Li2ZnNi2TiO6 (C2/m), (131) surface by r2SCAN -> ionization energy 4.9 eV
gamma-Ca2SiO4 (Pnma), temperature: 600 by r2SCAN -> lattice thermal conductivity along [001] at 600 K obtained by solving the BTE with r2SCAN force constants 4.12 W/m-K
Tl3AsSe3(11-23) slab (R3m) by r2SCAN+rVV10 -> surface energy γ 0.3 J m-2
ordered Hg0.25Zn0.75Sb2 (P21), temperature: 300 by Boltzmann equation in r2SCAN+rVV10 -> r2SCAN BTE lattice thermal conductivity at room temperature, averaged over x, y and z 2.54 W/m-K, minimum principal component of κ_ph(300 K) from the BTE at the r²SCAN level 2.29 W/m-K, lattice thermal conductivity anisotropy ratio κ_max/κ_min at room temperature (BTE, r2SCAN) 1.18, average phonon linewidth-to-frequency ratio at room temperature from the Boltzmann transport equation with r2SCAN 1.38 %, fraction of the phonon thermal conductivity carried by interband tunneling at room temperature (r2SCAN BTE) 3.11 %
BiSbSe3 (R3m) by r2SCAN+rVV10 -> net magnetic moment μ 0.0 μB/atom
BeGe4Te5(0001) slab (P3m1) by r2SCAN+rVV10 (remark: may be polar) -> surface energy γ 0.5 J m-2
Ba3GaN3H2 (P21) by r2SCAN -> density 5.27 g/cm³, E_hull (compound itself excluded from the hull) 25 meV per atom, cohesive energy 3.80 eV atom⁻¹
Be2Mn2Al3Rh5Se16 (P2/m) by r2SCAN -> maximum on-site magnetic moment 4.15 μB, magnetization 0.00 T, energy of the lowest non-ferromagnetic order relative to the ferromagnetic state -26 meV per magnetic atom
K2SnSi3O9·H2O (P21/c) by G0W0 with spin-orbit coupling -> calculated bandgap 7.6 eV
wilkmanite (Ni3Se4) (C2/m) by r2SCAN+rVV10 -> mean atomic volume 17 A^3/atom [measured: volume = 16.79 Å³/atom (diffraction)]
CsNdCuTe3 (Cmc21) by optB86b-vdW -> density 5.96 g/cm³, E_hull (compound itself excluded from the hull) 47 meV per atom, DOS at the Fermi level 0.50 per eV per atom
TaAu2(11-21) slab (P6/mmm) by r2SCAN+rVV10 -> surface energy γ 2.2 J m-2
As2TeO8 (P21/c) by r2SCAN+rVV10 -> G-modulus 79 GPa, elastic modulus (E) 187 GPa
Ni2Be2P(001) slab (I4mm), non-spin-polarized by r2SCAN -> surface energy γ 1.0 J m-2
Bi24V2O41 (P222) by r2SCAN, for one domain at 0 K -> magnitude of the longitudinal piezoelectric coefficient d_33 along c 0.0 pC/N
Ti2Be3Ge(10-11) slab (P63/mmc) by r2SCAN -> surface energy γ 2.1 J m-2
Ni14BeGe5 (P4/nmm) by r2SCAN -> density 9.07 g/cm³, E_hull (compound itself excluded from the hull) 29 meV per atom, cohesive energy 4.64 eV atom⁻¹, DOS at the Fermi level 0.36 per eV per atom
Ca2FeTaO6 (R3), element: Fe by PBEsol+U+V (U and V by linear response) -> maximum local magnetic moment (PBEsol+U+V) 3.92 μB
Gd2W3O12 (Pbcn) by r2SCAN -> min. optical phonon freq. (Γ point) 27 cm⁻¹
SrCu2Al (P63/mmc), spin-orbit: if heavy by phonons alone in r2SCAN, at 300 K -> r2SCAN electron-phonon resistivity at room temperature, SOC-corrected where applicable 10.36 uOhm cm, conduction-electron mean free path at room temperature calculated with r2SCAN plus any correction for spin-orbit interaction 12.1 nm
BiTeCl (P63mc) by r2SCAN+rVV10 -> G-modulus 13 GPa, elastic modulus (E) 32 GPa
In3Te(10-11) slab (R-3m) by r2SCAN+rVV10 -> vacuum work function 4.2 eV
BiMgO(BO3) (Pnma) by HSE06 -> mean atomic volume 11 A^3/atom
half-Heusler LiAlSi by Meep, on r2SCAN with the gap of HSE06 -> WGP extinction ratio at 365 nm 52.8 dB, transmittance of the wire-grid polariser at a wavelength of 365 nm 38 %
Zr2Nb5In (P4/mmm) by isotropic Eliashberg theory in r2SCAN -> isotropic Eliashberg T_c (r2SCAN) 11.7 K
Li2PtAl3O6 (P63/mmc) by r2SCAN -> bulk modulus B 176 GPa
CuNOF4 (Cc) by r2SCAN+rVV10 -> net magnetic moment μ 0.0 μB/atom
Rh3InBi2 (P63/mcm), spin-orbit: if heavy by the Boltzmann equation for a metal (on r2SCAN's electron-phonon coupling, with PBEsol's spin-orbit correction) -> r2SCAN electron-phonon resistivity at room temperature, SOC-corrected where applicable 28.05 uOhm cm, electrical resistivity due to phonon scattering at room temperature along the least resistive direction 10.55 uOhm cm, ρ_max/ρ_min over crystal directions 15.53, conduction-electron mean free path at room temperature calculated with r2SCAN plus any correction for spin-orbit interaction 6.1 nm, Drude momentum relaxation time of electrons at room temperature in r2SCAN, with any spin-orbit coupling correction included 9.5 fs, 300 K resistivity of 8-nm-wide square nanowires from r2SCAN, corrected for spin-orbit interaction where applicable 12.9 uOhm cm
hexagonal YGaO3 (P63cm) by HSE06 -> calculated bandgap 4.7 eV
Ru16Ge7Si9 (R3) by r2SCAN -> bulk modulus B 205 GPa
ZrSnSi2Se6 (P312) by r2SCAN+rVV10 -> sliding energy barrier 1.63 meV/Å², energy barrier for interlayer sliding at the more resistant gap if two exist 1.63 meV/Å²
Pd5GeSb (P4/mmm), (112) surface by r2SCAN+rVV10 -> surface energy γ 1.5 J m-2